Compound & Symmetry & System & Method & Result & measured \\
\hline
AlAsGa2InP3 & Pm & - & GFN1-xTB (tight binding) & highest Γ-point phonon frequency of the simulation cell 384.2 1/cm; enthalpy of mixing ΔH_mix from the Amm2 end members InGa3P3As and InAl3P3As -28.41 meV per atom & - \\
CsGeSbBr6 & P312 & - & r²SCAN & lowest Γ-point phonon frequency excluding acoustic modes (imaginary reported as negative) -62.77 1/cm; mean electronic dielectric constant ε_∞ 3.637; polarization-averaged long-wavelength refractive index 1.907; signed birefringence (n_ε − n_ω) -0.298 & - \\
MnP-type tungsten phosphide & - & +4.5% biaxial strain in the (001) plane, other dimensions held & DFT-LDA & computed electronic band gap 0.00 eV & unstrained WP (Pnma): band gap 0 eV (a metal, no gap) \\
Ca2CdO3 & Immm & - & r²SCAN & cell volume per atom 14.3 Å³ per atom & - \\